formula  case  experiment  theory  calculated E_gap [eV]
In2GaSe2S  sheet, +1.5% uniaxial strain along a shortest lattice vector, other dimensions held  -  HSE06@PBE  2.27
rock-salt gallium(III) nitride  -  GaN (wurtzite, P63mc): band gap = 3.5 eV  HSE06@PBE  1.42